Computed values

crystal	space group	system	functional	remark	result	observed
monoclinic Ac2MnNiO6	C2/m, #12	-	r2SCAN meta-GGA	-	largest spin moment on one atom 2.792 μB	-
(110) tetragonal HfTaMn2 surface	P4/mmm, #123	film thickness 8.7 Å	r2SCAN meta-GGA	doubtful: it includes the strain energy of another functional's geometry	surface energy 2.28 J/m2	-
cubic Cs6TaNbPo8	P-43m, #215	-	LAK	doubtful: it includes the strain energy of another functional's geometry	formation energy -0.71 eV/atom	-
orthorhombic Ti3Ru3Ir2PtSn3	Imm2, #44	-	r2SCAN meta-GGA	-	bulk modulus 220 GPa	-
monoclinic Ca3MgTi4O12	Pm, #6	-	MACE-MPA-0 (machine-learned potential)	-	shear modulus (Hill average) 74.89 GPa; Young's modulus (Hill average) 190.0 GPa; highest zone-centre vibration of the computed cell 796.2 cm⁻¹; Poisson's ratio (Hill average) 0.269; longitudinal speed of sound in a polycrystal 7.813 km/s; transverse speed of sound in a polycrystal 4.393 km/s	-
tetragonal RuGa	P4/mmm, #123	In_Ga center, 6.25% In doping, -1.5% biaxial strain in the (001) plane	DFT-LDA	-	density of states within about 0.4 eV of the Fermi level 0.818 states/eV per atom	-
tetragonal Sc5PdNi4	P4/mmm, #123	neutral V_Ni center (site 1 of 2), 40 atoms per supercell, pure elements as reference	DFT (PBEsol)	-	formation energy 1.44 eV	-
(11-20) hexagonal BaLaAu4 surface	P6/mmm, #191	film thickness 7.1 Å	r²SCAN+SOC	-	work function 3.43 eV	-
wurtzite magnesium telluride	-	Pd_Mg center, 1 of 36 replaced	DFT (PBEsol)	-	net spin moment of the cell 2 μB; largest spin moment on one atom 0.668 μB	-
yttrium(III) iodide	-	2D sheet	DFT (PBEsol)	-	ionization energy 5.78 eV	-
Pb2HgSnTe2Se2	P2/m	-	PET-MAD-S 1.6 (machine-learned potential)	-	volume 30.4 Å³/atom	-
Sc5RuAu4	P4/mmm	-	r²SCAN+SOC	-	density of states within about 0.2 eV of the Fermi level 0.538 states/eV per atom	-
Ti2PdCu2Zn2	R-3m	(10-11) surface, 3.6 Å film	HISS	-	density of states within about 0.2 eV of the Fermi level 0.370 states/eV per atom; spin polarisation near the Fermi level -6.69 %; largest spin moment on one atom 1.181 μB	-
orthorhombic Y2Pt5Cu5	Pmmm, #47	neutral V_Pt center (next to 4 Cu, 5 Pt and 3 Y), 24-atom host supercell	r2SCAN meta-GGA	-	mean outward shift of the defect site's first shell of neighbours -0.056 Å; largest shift of a host atom 0.164 Å	-
monoclinic InGa7P7As	Cm, #8	-	HSE06 hybrid DFT	-	computed widest gap near the Fermi level 2.132 eV; computed gap between filled and empty levels 2.132 eV	-
hexagonal titanium(IV) sulfide	P63mc, #186	-	r2SCAN meta-GGA	doubtful: it includes the strain energy of another functional's geometry	formation energy -1.52 eV/atom	TiS2 (A (low-temperature solid), P-3m1): formation enthalpy -407.1 kJ/mol (298 K)
(001) orthorhombic Hf2CrN3 surface	Immm, #71	film thickness 18.4 Å	r²SCAN+rVV10	-	work function 3.88 eV	-
cubic CaGeO3 perovskite	Pm-3m	-	HISS	-	bulk modulus 224 GPa	CaGeO3 (orthorhombic perovskite, Pnma): bulk modulus 194 GPa (single crystal, high-pressure single-crystal X-ray diffraction)
trigonal ZrSiC2	P3m1, #156	neutral V_Si center, 36-atom host supercell	r2SCAN meta-GGA	-	mean outward shift of the defect site's first shell of neighbours 0.395 Å; largest shift of a host atom 0.532 Å	-
cubic ZrAu2Ga	Fm-3m, #225	-	TASK	-	mean Fermi velocity 8.436 10⁵ m/s	-
Al2SiO5	Pnnm	In substituting for Si, 1 in 4	revPBE0	doubtful	computed widest gap near the Fermi level 3.746 eV	undoped Al2SiO5 (andalusite, Pnnm): band gap 9.2 eV (300 K, normal-incidence specular reflectance)
tetragonal IrCo4Al5	P4/mmm, #123	-	MACE-MPA-0 (machine-learned potential)	without LO-TO splitting	highest zone-center phonon frequency 377 cm-1	-
monoclinic Cd3Zn2Se3S2	Cm, #8	-	PBEsol+D3(BJ)	doubtful: it includes the strain energy of another functional's geometry	formation energy -0.57 eV/atom	-
(101) tetragonal V4WRu surface	P4/mmm, #123	film thickness 11.3 Å	r2SCAN meta-GGA	-	mean distance to the nearest neighbour 2.511 Å; distance between the film's outermost nuclei 10.11 Å; shortest distance between two atoms 2.429 Å	-